Sr2Nb2O7 [Cmc21] by r2SCAN+rVV10 => heat of formation -3.3 eV/atom
BiPS4 [No. 73] by optB88-vdW => calculated E_gap 1.4 eV
Co2Na7O6 [No. 15] by BLYP => a-axis length 14.910 Å, unit cell dimension b 5.846 Å, unit cell dimension c 10.678 Å, unit cell parameter beta 104.77 °
tetragonal spinel LiNbO4Zn by r2SCAN0 => volume per atom 11 Å³ per atom [experiment: volume = 11.09 Å³/atom (diffraction)]
ErO4P [No. 141] by BLYP (remark: the highest polar mode's) => long-wavelength transverse optical (TO) phonon frequency 991 cm⁻¹
cubic Laves phase Rh2Sm by PET-OMat (a learned potential that was trained on PBE), at its own relaxed structure and not DFT's => heat of formation -0.7 eV/atom [experiment: formation enthalpy = -196.5 kJ/mol, or -0.6789 eV/atom (direct synthesis calorimetry at 1273 K)]
GaTi2 [No. 194] by PBEsol => magnetic moment 0.0 μ_B/atom
Cu3Au-type Cu3Pt by MS2 => volume per atom 12 Å³ per atom
Fe4O5 [No. 63] by PBE+U => a-axis length 2.913 Å, unit cell dimension b 10.079 Å, unit cell dimension c 12.755 Å [experiment: a = 2.896, b = 9.822, c = 12.581 Å (diffraction, on the paper's own axes)]
trigonal Bi2Mg3 by vdW-DF-cx => incompressibility 39 GPa [experiment: bulk modulus = 37 GPa (trigonal CaAl2Si2-type, 300 K, equation of state fit to powder XRD)]
Ba3GeS5 [No. 62] by r2SCAN => a-axis length 12.107 Å, unit cell dimension b 9.595 Å, unit cell dimension c 8.673 Å [experiment: a = 12.053, b = 9.55, c = 8.598 Å (296 K, diffraction, on the paper's own axes)]
Ba2CoO6W [No. 225], lattice parameters and atomic positions from r2SCAN+U by HSE06 (remark: on the structure from r²SCAN+U, of the electrons alone, at long wavelengths) => refractive index n 2.12, Δn 0.000
BaEr2CuO5 [Pnma] by r2SCAN (remark: in its own antiferromagnetic order; 4f moments left out) => magnetic moment 0.0 μ_B/atom
BaTm2CuO5 [Pnma] by HSE06 => volume per atom 13 Å³ per atom [experiment: volume = 13.28 Å³/atom (diffraction)]
AlO3Sc perovskite by BEEF-vdW => heat of formation -3.3 eV/atom
N2O6Sr [No. 205] by r2SCAN0 => calculated E_gap 7.2 eV
C15 Fe2Zr by rev-vdW-DF2 => elastic stiffness c33 233 GPa, elastic stiffness c44 81.0 GPa, elastic stiffness c66 81.0 GPa
Tl3AsSe3 [R3m], on the r2SCAN+rVV10 structure by DD-RSH-CAM with spin-orbit coupling => calculated smallest direct gap 0.90 eV [experiment: band gap = 1.3 eV]
half-Heusler NiSnTi [No. 216] by PBE0 => elastic stiffness c33 252 GPa, elastic stiffness c44 76.4 GPa, elastic stiffness c66 76.4 GPa
D022 VNi3 [I4/mmm] by LAK => V spin moment 0.00 Bohr magnetons, Ni spin moment 0.00 Bohr magnetons
Ba6Al4(B6O13)(B6O14)(BO3)2 [P-1] by vdW-DF3-opt2 => heat of formation -2.9 eV/atom
NaNO2 [Imm2] by revPBE => calculated smallest direct gap 2.72 eV [experiment: optical gap = 3.14 eV (293 K)]
FeGe2 [No. 140] by PBE+D3 => volume per atom 14 Å³ per atom
CeP2S7Tl2 [No. 14] by optB88-vdW => volume per atom 26 Å³ per atom [experiment: volume = 25.06 Å³/atom (175 K, diffraction)]